Calculated properties

LaSeF (space group P63/mmc) / AM05 / calculated smallest direct gap 1.706 eV [experiment: band gap = 2.81 eV (powder, diffuse reflectance)]